Calculated properties

BaO3Pd in C2/m
functional: DFT (r2SCAN)
mean atomic volume: 14.9 Å^3/atom

RhB in Immm
functional: PET-MAD-S 1.6 (machine-learned potential)
mean atomic volume: 10.7 Å^3/atom

AlNaO4V in I-4
functional: hybrid DFT (HSE06)
mean atomic volume: 14.7 Å^3/atom

BaCaClP in R3m
functional: ωB97X
mean atomic volume: 31.1 Å^3/atom

Cu3Pd in I4/mmm
functional: MEAM (force field)
mean atomic volume: 12.0 Å^3/atom
lab value: Cu3Pd (P4/mmm): volume 12.50 Å³/atom (diffraction)

C2N3Nb6O in Cm, (001) in-plane biaxial strain of +1.2%
functional: r2SCAN+SOC
mean atomic volume: 11.9 Å^3/atom

Ge2Ru in C2/m, pressurized to 5 GPa
functional: r2SCAN+SOC
mean atomic volume: 15.1 Å^3/atom

CdMgO6Zn4 in Pmm2
functional: DFT (r2SCAN)
mean atomic volume: 12.5 Å^3/atom

IrNb3 in Pm-3n
functional: DFT-LDA
mean atomic volume: 16.4 Å^3/atom
lab value: volume 16.89 Å³/atom (diffraction)

HfRu3Zr2 in P4/mmm, uniaxial strain ∥ [001]: -4.5%
functional: AM05
mean atomic volume: 16.4 Å^3/atom

Bi2Se2SnTe2 in R3m, (0001) in-plane biaxial strain of +1.6%
functional: vdW-DF-cx
mean atomic volume: 31.9 Å^3/atom

Ca3GeO8Sr3 in C2/m
functional: rigid-ion Morse (force field)
mean atomic volume: 15.4 Å^3/atom

fluorite CdF2
functional: rev-vdW-DF2
mean atomic volume: 13.4 Å^3/atom
lab value: volume 13.03 Å³/atom (diffraction)

AuPd2 in C2/c
functional: BLYP
mean atomic volume: 17.5 Å^3/atom

AgCsK2O2 in I4/mmm
functional: PET-OMat-S (machine-learned potential)
mean atomic volume: 25.0 Å^3/atom

AsF4O4Sb3 in P1
functional: rVV10
mean atomic volume: 17.1 Å^3/atom

BiS3Sb in Pmn21
functional: r2SCAN+rVV10
mean atomic volume: 24.9 Å^3/atom

ordered ZnSn0.5Si0.5N2 in I-4, (001) in-plane biaxial strain of +2%
functional: DFT (PBEsol)
mean atomic volume: 11.9 Å^3/atom

ordered In0.2Ga0.8P0.4As0.6 in R3m, (0001) in-plane biaxial strain of +1.2%
functional: DFT (r2SCAN)
mean atomic volume: 23.3 Å^3/atom

MoNi2P2 in P-3m1
functional: mBEEF
mean atomic volume: 12.8 Å^3/atom

ordered MgGe0.5Si0.5N2 in I-4
functional: DFT (PBEsol)
mean atomic volume: 11.2 Å^3/atom

AgCuTl2S4 in I-42m
functional: HISS
mean atomic volume: 23.5 Å^3/atom

AsNNbTa in Pmm2
functional: DFT (r2SCAN)
mean atomic volume: 14.1 Å^3/atom

Cd5PbS3Te3 in P1
functional: SOGGA
mean atomic volume: 29.8 Å^3/atom